Computed values

Calculations on CoPdPt7 [Fmm2] with r²SCAN yield a density of states within about 0.4 eV of the Fermi level of 0.993 states/eV per atom, a spin polarisation near the Fermi level of -15.22 % and a largest spin moment on one atom of 2.306 μB.
Calculations on ScMnSi (100) [P4/nmm] (7.5 Å thick film) with PBEsol+DMFT yield a largest lasting moment of a d shell in the paramagnet of 2.823 μB and a largest instantaneous moment of a d shell of 3.128 μB.
Calculations on Si-site Ir (IrSi) in akimotoite (MgSiO3) (1-in-14 replacement) with HSE06 (remark: doubtful: it includes the strain energy of another functional's geometry) yield a substitution energy of 7.46 eV.
With PBEsol+D3(BJ), we obtain for MgGe2O5 [C2/c] a theoretical widest gap near the Fermi level of 2.282 eV and a theoretical gap between filled and empty levels of 2.282 eV.
With LDA, we obtain for a neutral Hg vacancy in CdHgZn2S4 [I-4] (32-atom cell) (remark: doubtful: the moment doesn't fit the electron count, so bands are partly filled on this k-mesh) a net spin moment of the cell of 1.03 μB and a largest spin moment on one atom of 0.124 μB.
Calculations on SrCd6Zn2Ag2 [Amm2] with r²SCAN yield a density of 7.711 g/cm³, a mean distance to the nearest neighbour of 2.815 Å, a lattice constant a of 4.539 Å, a lattice constant b of 7.713 Å, a lattice constant c of 13.64 Å and a mean distance from Zn to its 8 nearest neighbours of 2.830 Å.
With r²SCAN, we obtain for Nb-site W (WNb) in NbPt6In [P4/mmm] (1-in-4 replacement) a density of states within about 0.4 eV of the Fermi level of 0.469 states/eV per atom.
With WC, we obtain for the (110) surface of ZrTiPdIn [P4mm] (12.8 Å film) a work function of 4.06 eV.
Calculations on Co3Pt2Al [P4/mmm] with r²SCAN yield a magnetic moment of 0.96 μB/atom.
With r²SCAN, we obtain for the (11-20) surface of Pt3Pd2Zn4 [P-3m1] (8.5 Å film) a mean distance to the nearest neighbour of 2.564 Å, a distance between the film's outermost nuclei of 6.675 Å and a shortest distance between two atoms of 2.538 Å.
With optB86b-vdW, we obtain for Ta5Ru (110) [C2/m] (9.2 Å thick film) (remark: doubtful: it includes the strain energy of another functional's geometry) a surface energy of 3.18 J/m2.
Calculations on Na2CdTiO4 (100) [I-4] (12.7 Å thick film) with HSE06 yield a theoretical smallest direct gap of 3.853 eV.
With r²SCAN, we obtain for Mg-site Ca (CaMg) in MgSc3Ni2 [P4/mmm] (dopant: Ca, 11.1%) a lattice constant a of 3.163 Å, a lattice constant c of 11.18 Å, a mean distance from the doped site to its 12 nearest neighbours of 3.350 Å and a change in volume per atom of 2.071 %.
With r²SCAN, we obtain for Ge-site Si (SiGe) in SrAuCuGe2 [I-4m2] (1-in-10 replacement) a density of states within about 0.4 eV of the Fermi level of 0.312 states/eV per atom.
Calculations on Se-site P (PSe) in CaCu2Sb2O4Se2 [P-1] (1-in-8 replacement) with PET-OMat-S (machine-learned potential) (remark: doubtful: it includes the strain energy of another functional's geometry) yield a substitution energy of 0.94 eV.
With r²SCAN, we obtain for the (010) surface of Ge5S2Se2Te [Cm] (7.8 Å film) an ionization potential of 4.99 eV.
Calculations on a neutral vacant Sc site (VSc) in Sc3Zr5N8 [R-3m] (32 atoms/cell) with PBEsol yield a density of states within about 0.4 eV of the Fermi level of 0.216 states/eV per atom.
Calculations on Hf-site Pb (PbHf) in CdI2-type HfSe2 (1-in-9 replacement) with rVV10 yield a theoretical widest gap near the Fermi level of 0.575 eV and a theoretical gap between filled and empty levels of 0.000 eV. Experiment gives undoped HfSe2 (1T octahedral layered, P-3m1) a band gap of 1.13 eV.
With HSE06, we obtain for Hg substituting for Ga in In3GaP4 [Pm] (1 in 4) a theoretical widest gap near the Fermi level of 1.419 eV and a theoretical gap between filled and empty levels of 0.000 eV. Experimentally, In0.75Ga0.25P (P63mc) has a band gap of 1.6 eV (nanostructure, 10 K, photoluminescence assigned to band-to-band emission).
Calculations on ordered PtGe0.5Si0.5 [Pmma] with r2SCAN+rVV10 yield a density of states within about 0.2 eV of the Fermi level of 0.150 states/eV per atom.
Calculations on MgZn2O3 (010) [Cc] (9.6 Å thick film) with HSE06 yield a mean distance to the nearest neighbour of 1.924 Å, a distance between the film's outermost nuclei of 8.038 Å and a shortest distance between two atoms of 1.849 Å.
With rev-vdW-DF2, we obtain for B-site C (CB) in Mg2B [P-3m1] (1-in-18 replacement) (remark: doubtful: it includes the strain energy of another functional's geometry) a substitution energy of 0.76 eV.
With HISS, we obtain for a neutral Br interstitial in CsSnFBr2 [P-1] (30-atom cell) a theoretical widest gap near the Fermi level of 2.239 eV, a theoretical gap between filled and empty levels of 1.318 eV, a net spin moment of the cell of 1 μB and a largest spin moment on one atom of 0.149 μB.
With r2SCAN+D3(BJ)-ATM, we obtain for a neutral Zr vacancy in CaHe2ZrF6 [Fm-3m] (40-atom cell, from the pure elements) (remark: doubtful: the cell's symmetry or starting geometry may have kept it from a lower structure) a formation energy of 26.02 eV.